First-principles data

| Crystal | Space group | Case | Theory | Remark | Result | observed |
|---|---|---|---|---|---|---|
| GaIn<sub>3</sub>N<sub>3</sub>As | P3m1, no. 156 | - | HSE12s | - | volume 17 Å³ per atom | - |
| TaIrNi | Imm2, no. 44 | - | SOGGA | doubtful: it includes the strain energy of another functional's geometry | energy of formation -0.4 eV per atom | - |
| potassium metagallate | P6<sub>3</sub>/mmc, no. 194 | - | SevenNet-l3i5 (machine-learned potential) | - | energy of formation -1.7 eV per atom | - |
| Li<sub>3</sub>Ru | P6<sub>3</sub>/mmc, no. 194 | - | HSE03 | doubtful | volume 14 Å³ per atom | - |
| magnesium nitride | R-3c, no. 167 | +0.5% uniaxial strain along [0001] | DFT-PBEsol | - | lowest optical phonon at the zone centre (negative if imaginary) 221.6 cm⁻¹; mean lattice thermal conductivity at 300 K 14.75 W/(m K); lattice thermal conductivity across the c axis at 300 K 14.26 W/(m K); lattice thermal conductivity along the c axis at 300 K 15.74 W/(m K); mean lattice thermal conductivity at 300 K with a single isotope of each element 15.40 W/(m K) | - |
| Ca5TeSe4 | Immm | - | DFT-r2SCAN | - | volume 27 Å³ per atom | - |
| Cd<sub>2</sub>MnTe<sub>3</sub> | P6<sub>3</sub>mc, no. 186 | - | PBEsol+DMFT | not the ground state | largest lasting moment of a d shell in the paramagnet 4.844 μB; largest instantaneous moment of a d shell 4.860 μB | - |
| RuPt<sub>2</sub>CuAl<sub>2</sub> | P-4m2, no. 115 | - | DFT-r2SCAN | - | lattice constant a 4.070 Å; lattice constant c 6.012 Å; density 10.15 g/cm³; mean distance to the nearest neighbour 2.521 Å | - |
| RbMgP | P4/nmm, no. 129 | - | DFT-PBEsol | - | elastic Debye temperature 284.7 K | - |
| Fr2Na3ICl4 | Cm | - | DFT-HSE06 | doubtful | hole mass (harmonic mean over directions) 1.714 m_e | - |
| Pd4InGaAl4 | C2/m | - | rev-vdW-DF2 | doubtful: it includes the strain energy of another functional's geometry | energy of formation -0.6 eV per atom | - |
| FrKBr<sub>2</sub> | R-3m, no. 166 | - | DFT-r2SCAN | - | volume 43 Å³ per atom | - |
| HfGaSe | P4/nmm, no. 129 | - | vdW-DF3-opt2 | - | energy of formation -0.9 eV per atom | - |
| Ba2ZrNbO6 | Fm-3m | at 4 GPa | r2SCAN+SOC | - | density of states within about 0.2 eV of the Fermi level 0.213 states/eV per atom | - |
| CaPb<sub>2</sub>Br<sub>5</sub>Cl | Cm, no. 8 | - | rVV10 | - | bulk modulus 23 GPa | - |
| In<sub>5</sub>GaAs<sub>3</sub>PSb<sub>2</sub> | P1, no. 1 | -2.4% biaxial strain in the (010) plane | r2SCAN+D3(BJ)-ATM | - | energy relative to the unstrained cell 8.846 meV/atom; mean in-plane stress, positive in tension -2.109 GPa | - |
| GaNbO4 | I-4 | - | r2SCAN+rVV10 | - | energy of formation -2.4 eV per atom | - |
| MgHgS<sub>2</sub> | R-3m, no. 166 | +1% biaxial strain in the (0001) plane, other dimensions held | DFT-HSE06 | - | calculated band gap 2.6 eV | - |
| Cd<sub>9</sub>Li | P4/mmm, no. 123 | on the lattice of Ag9Li | DFT-r2SCAN | - | lowest optical phonon at the zone centre (negative if imaginary) 20.01 cm⁻¹ | - |
| TaNbCSe2 | P3m1 | - | rev-vdW-DF2 | - | volume 17 Å³ per atom | - |
| BiGaO<sub>3</sub> | Cm, no. 8 | at 3 GPa | DFT (LDA) | - | calculated smallest direct gap 2.826 eV | - |
| Zr3GeO8 | I-42m | - | HISS | - | calculated band gap 6.6 eV | - |
| LaAgSeTe | R-3m, no. 166 | - | DFT-PBEsol | - | lowest optical phonon at the zone centre (negative if imaginary) 15.68 cm⁻¹ | - |
| platinum digermanide | Pnnm, no. 58 | - | PET-OMat-S (machine-learned potential) | without LO-TO splitting | top optical phonon 233 cm⁻¹ | - |
| Hf<sub>2</sub>V<sub>3</sub>Ni | R-3m, no. 166 | - | DFT-r2SCAN | without LO-TO splitting | top optical phonon 310 cm⁻¹ | - |
| corundum-type vanadium sesquioxide | R-3c, no. 167 | +0.8% uniaxial strain along [0001] | DFT-HSE06 | - | volume 10 Å³ per atom | unstrained V2O3 (R-3c): volume 9.88 Å³/atom (diffraction) |
| Ca<sub>3</sub>LaAl<sub>8</sub> | P3m1, no. 156 | - | DFT-PBEsol | - | volume 21 Å³ per atom | - |
| Zn<sub>7</sub>S<sub>3</sub>Te<sub>4</sub> | Imm2, no. 44 | - | Stillinger-Weber (force field) | - | volume 25 Å³ per atom | - |
| CsAlF4 | P4/mmm | on the lattice of RbAlF4 | DFT (LDA) | without LO-TO splitting | top optical phonon 725 cm⁻¹ | - |
| Ga<sub>4</sub>TeS<sub>3</sub> | P3m1, no. 156 | - | PET-MAD-S 1.6+D3(BJ) (machine-learned potential) | - | bulk modulus 35 GPa | - |
| AgZnScSe<sub>3</sub> | Cm, no. 8 | - | DFT-PBEsol | - | mean electron mass 0.26 electron masses | - |
| IBr | P21/c | at 1 GPa | r2SCAN+D3(BJ) | doubtful: it relaxed to a cell whose proportions differ from the given one's by over 8% | calculated band gap 1.8 eV | - |